Computed values

Compound, Space group, Case, Functional, Remark, Maximum local spin moment [μB], observed
MnFe3Se4, "P-42m, tetragonal", -, DFT (r2SCAN), -, 3.232, -
NpSeO5, "P21/m, monoclinic", -, r²SCAN+D3(BJ), -, 0.776, -
Ga4Al2P5As, "P3m1, trigonal", "V_Ga (q = 0) defect (site 2 of 4), calculated in a cell of 36 atoms", optPBE-vdW, -, 0.253, -
(100) GdFeO3-type BiMnO3 surface, -, t_film = 11.2 Å, HISS, -, 3.542, -
tetragonal PbTiO3, P4mm, "Ir substituting for Pb, 1 in 8", DFT (r2SCAN), "doubtful: the run may have ended in a false, metastable or unconverged electronic or spin state", 0.580, -
Ba3CrO5, "I4/mcm, tetragonal", -, DFT (r2SCAN), -, 1.569, -
(110) MnAlSi surface, "I4mm, tetragonal", t_film = 8.5 Å, rVV10, -, 1.892, -
double perovskite Ca2NiWO6, -, -, DFT (PBEsol), -, 1.556, "ordered moment 1.94 μB (for Ni, 10 K, neutron powder diffraction)"
mazorite (Ba3P2O8), -, "Sc_Ba defect (6-fold site), 16.7% Sc doping", DFT (PBEsol), "doubtful: the cells may differ in a second way, such as a distortion that only some of them made, so their differences needn't come from the stated change", 0.582, -
Ba6Ni5O15, "R32, rhombohedral", -, SCAN, -, 1.648, -
Er2Si2O7, "C2/m, monoclinic", -, mTASK, -, 2.881, "ordered moment 6.61 μB (for Er, at 0.32 K, by neutron diffraction, on a powder)"
Sr2NiTeO6, "I4/m, tetragonal", -, DFT (PBEsol), not the ground state, 1.539, -